DFT results

Task: estimate the HSE06 result for WOI2Br (space group P42/mnm).
Answer: calculated direct band gap 1.35 eV, calculated density 5.54 g/cm³ and formation energy with respect to competing phases -9 meV per atom

Task: estimate the HSE06 result for ScSCl (space group Pmmn, #59).
Answer: calculated direct band gap 3.11 eV

Task: estimate the HSE06 result for Lu2CdS4 (space group Fd-3m, #227).
Answer: calculated direct band gap 2.15 eV and calculated band gap with SOC 2.10 eV
Measurements on it find a band gap of 2.5 eV (powder, 300 K, optical).

Q: What does HSE06 give for SmInS3 (space group Pnma, #62) (remark: 4f levels left out)?
A: The calculated direct band gap is 1.90 eV and the calculated band gap with SOC is 1.66 eV.

Task: estimate the HSE06 result for MgBe2P2 (space group P-3m1).
Answer: calculated direct band gap 3.51 eV

Q: What does HSE06 give for ordered ZnTe0.8S0.2 (space group Imm2, #44)?
A: The calculated direct band gap is 1.95 eV.

Q: What does HSE06 give for K2SnSe3 (space group P-1, #2)?
A: The calculated direct band gap is 2.61 eV.

Task: estimate the HSE06 result for Ba3Mo2O7 (space group I4/mmm, #139).
Answer: calculated direct band gap 1.47 eV, calculated band gap with SOC 1.41 eV, calculated density 6.72 g/cm³ and formation energy with respect to competing phases -17 meV per atom

Task: estimate the HSE06 result for Y2TeSe2 (space group Immm, #71).
Answer: calculated direct band gap 2.52 eV

Q: What does HSE06 give for BaMg5O6 (space group C2/m, #12)?
A: The calculated direct band gap is 5.27 eV.

Q: What does HSE06 give for SrSi2O5 (space group Cmce, #64)?
A: The calculated direct band gap is 6.23 eV and the calculated band gap with SOC is 6.23 eV.

Task: estimate the HSE06 result for Sr2SnO4 (space group Cmce).
Answer: calculated direct band gap 4.81 eV, calculated density 5.73 g/cm³ and formation energy with respect to competing phases -11 meV per atom
In the lab, it shows an optical gap of 4.6 eV (roughly, at an unstated temperature, by optical absorption).

Q: What does HSE06 give for pyrite-type zinc diselenide?
A: The calculated direct band gap is 2.00 eV and the calculated band gap with SOC is 1.64 eV.

Task: estimate the PBE0 result for Na2TiNbSi2O8(PO4) (space group Cc, #9).
Answer: calculated direct band gap 5.49 eV, calculated band gap with SOC 5.42 eV, calculated density 3.16 g/cm³ and formation energy with respect to competing phases 32 meV per atom

Task: estimate the HSE06 result for chalcopyrite zinc silicon nitride.
Answer: calculated direct band gap 4.77 eV

Q: What does HSE06 give for Bi2GeTe4 (space group R-3m)?
A: The calculated direct band gap is 1.03 eV.
When it is measured, the band gap is 0.2 eV.